DFT results

Sb2SeTe2 [Pm], two-dimensional crystal, 1 layer / r2SCAN meta-GGA / calculated E_g^dir: 1.013 eV; vs experiment: bulk Sb2SeTe2 (alloy, R-3m): band gap 0.24 eV (300 K, infrared transmission)